With r2SCAN meta-GGA, we obtain for Co4ZnGa11 (P2/m) a formation energy per atom of -0.19 eV per atom.

Calculations on Ti₄MoCo₃ (P4/mmm) with r2SCAN+DMFT at 600 K with a fixed double counting (remark: with mostly assumed scattering) yield a κel (DMFT, PM phase, T = 600 K) of 30.1 W/mK.

With QSGW, we obtain for wolframite-type ScNbO4 (P2/c) a computed bandgap energy of 6.63 eV. As measured, it has a band gap of 4.8 eV (monoclinic wolframite-type, powder, UV-vis diffuse reflectance).

With HSE06 hybrid DFT, we obtain for inverse perovskite potassium auride oxide a computed bandgap energy of 1.47 eV.

With r2SCAN's bands fitted to HSE06's (with spin-orbit coupling), we obtain for Ca₂BiF (Cmcm) (temperature: 900, bands: hse06, carriers: electrons, doping: 19) an electronic band gap used (HSE06 hybrid functional, spin-orbit effects included) of 0.70 eV.

Calculations on ScIrSi (Pnma) with r2SCAN+rVV10 yield a width of the spectral range with hyperbolic behavior of 0.00 eV, a metric chroma (C*) of 1, a L* value of 73, a colour coordinate a* of 0.00, a b* color value (+ yellow, − blue) of 1 and a plasma energy (minimum over polarisation directions) of 1.52 eV.

Calculations on CuPtSbS3 (P212121) with HSE06 hybrid DFT yield a computed bandgap energy of 1.28 eV.

With rev-vdW-DF2, we obtain for Pr₅Bi₄Te (I4/m) a crystal density of 8.12 g/cm³, a formation energy with respect to competing phases of 0 meV atom⁻¹ and a total DOS at the Fermi energy of 0.26 per eV per atom.